Computed values

Q: What does PBE give for C₂GePb₃(112̄0) [P3m1] (t_film = 4.0 Å)?
A: The calculated electronic band gap is 0.5 eV.

Q: What does HSE06@PBE give for CNa₂SeZn₂ [P4mm]?
A: The calculated electronic band gap is 1.2 eV.

Task: estimate the HSE06 result for BiSbSeTe₂ [P2/m].
Answer: calculated electronic band gap 0.5 eV

Task: estimate the LDA result for As₂Ni(3 1 1) [Fm3̄m] (t_film = 8.8 Å).
Answer: calculated electronic band gap 0.0 eV
When bulk As2Ni (β, rammelsbergite, marcasite type, Pnnm) is measured, the band gap is 0.05 eV (ceramic, approximate thermal gap from 400-500 K data, sintered sample, resistivity versus temperature).

Task: estimate the LDA result for PtSTe [P3m1].
Answer: calculated electronic band gap 0.0 eV

Q: What does HSE06@PBE give for a thin film exposing the (110) face of BaCl₂ (around 10 angstroms thick, outermost barium swapped out for calcium)?
A: The calculated electronic band gap is 5.7 eV.

Task: estimate the r2SCAN result for CIr₄ [Pm3̄m].
Answer: calculated electronic band gap 0.0 eV

Task: estimate the PBE result for Ge₃La₃Sc(112̄0) [P6̄m2] (t_film = 7.0 Å).
Answer: calculated electronic band gap 0.0 eV

Task: estimate the LDA result for AgCo₆In₄Pd [Pmm2].
Answer: calculated electronic band gap 0.0 eV

Task: estimate the PBEsol result for Ga₂InO₆Sc(101̄0) [P3̄m1] (t_film = 5.7 Å).
Answer: calculated electronic band gap 2.1 eV

Task: estimate the HSE06@PBE result for an atomically thin sheet of epsilon-InSe [P6̄m2] (1L nanosheet).
Answer: calculated electronic band gap 2.3 eV
In experiments on InSe (P-6m2), the optical gap is 2.84 eV (film, 1 layer, 300 K, photoluminescence).

Q: What does PBEsol give for GaLiS₂(112̄0) [P3m1] (t_film = 11.4 Å)?
A: The calculated electronic band gap is 1.6 eV.
As measured, bulk GaLiS2 (orthorhombic Pna21) has a band gap of 4.15 eV (single crystal, optical absorption).

Q: What does PBEsol give for AlGa₂In₂P₅(112̄0) [R3m] (t_film = 7.9 Å)?
A: The calculated electronic band gap is 1.2 eV.

Q: What does LDA give for tetragonal OSZr(1 0 0) [P4/nmm] (t_film = 3.6 Å)?
A: The calculated electronic band gap is 1.8 eV.

Q: What does PBE+D4+U give for OS₆SeZn₈ [F4̄3m]?
A: The calculated electronic band gap is 1.1 eV.

Q: What does HSE06 give for a thin film exposing the (0001) face of MgO₃Ti (around 9 angstroms thick, outermost titanium swapped out for germanium)?
A: The calculated electronic band gap is 5.1 eV.

Q: What does PBEsol give for Co₂GeNiSi(112̄0) [P3m1] (t_film = 5.7 Å)?
A: The calculated electronic band gap is 0.0 eV.

Task: estimate the r2SCAN result for Mg₂Sc(101̄0) [P6₃/mmc] (t_film = 5.5 Å).
Answer: calculated electronic band gap 0.0 eV

Task: estimate the HSE06@PBE result for an atomically thin sheet of S₃Sb₂ [Pnma] (1L nanosheet) (remark: doubtful: the step to a band edge, which was taken from another method's bands, may not hold here).
Answer: calculated electronic band gap 1.8 eV
Experiment gives bulk S3Sb2 (Pnma) a band gap of 1.7 eV (0 K).

Q: What does r2SCAN give for cubic CuSe₂?
A: The calculated electronic band gap is 0.0 eV.
When CuSe2 (Pa-3) is measured, the band gap is 0 eV (a metal, no gap).

Q: What does PBE give for O₄TaY(1 0 0) [P2₁] (t_film = 5.2 Å)?
A: The calculated electronic band gap is 3.0 eV.
As measured, O4TaY (P2/c) has an optical gap of 5.1 eV (at an unstated temperature, from absorption and luminescence, on a powder).

Q: What does HSE06@PBE give for CsH₂Rb(112̄0) [R3̄m] (t_film = 4.4 Å)?
A: The calculated electronic band gap is 3.2 eV.

Q: What does PBE+D3(BJ) give for a thin film exposing the (112̄0) face of Al₂GaSb₃ (slab thickness ca. 9 Å, Miller indices {110} in the underlying cubic lattice, Bi substitution at the outermost Sb positions)?
A: The calculated electronic band gap is 0.5 eV.

Q: What does HSEsol give for trigonal Te [P3₁21]?
A: The calculated electronic band gap is 0.6 eV.
In experiments on it, the band gap is 0.33 eV (298 K).

Q: What does LDA give for the (11-20) surface of CuPt-ordered Ga2AsSb [R3m] (4.2 Å film)?
A: The calculated electronic band gap is 1.2 eV.
Experimentally, bulk GaAs0.5Sb0.5 (alloy, F-43m) has a band gap of 0.81 eV.

Task: estimate the HSE06@PBE result for an atomically thin sheet of SSeSn [P3m1] (4L).
Answer: calculated electronic band gap 1.3 eV
In the lab, SSeSn (alloy, P-3m1) shows a band gap of 1.59 eV (nanostructure, diffuse reflectance).

Task: estimate the PBEsol0 result for Zr2SnGeO8 [I-42m].
Answer: calculated electronic band gap 4.4 eV

Q: What does PBE give for AlAs₂Ga₂Sb(1 0 0) [I4̄m2] (t_film = 8.4 Å)?
A: The calculated electronic band gap is 0.8 eV.

Task: estimate the PBE+D2 result for an atomically thin sheet of AsBrV [P3m1] (1L nanosheet).
Answer: calculated electronic band gap 0.0 eV

Task: estimate the PBE result for BInN₄Sc₂(0 1 0) [Cm] (t_film = 5.2 Å) (remark: doubtful: the cells may differ in a second way, such as a distortion that only some of them made, so their differences needn't come from the stated change).
Answer: calculated electronic band gap 0.6 eV

Q: What does HSE06@PBE give for the (100) surface of RbO [Immm] (4.2 Å film)?
A: The calculated electronic band gap is 2.4 eV.

Q: What does LAK give for B1 ClLi(0 0 1) (t_film = 15.4 Å)?
A: The calculated electronic band gap is 6.8 eV.
When bulk ClLi (NaCl structure, Fm-3m) is measured, the band gap is 9.4 eV.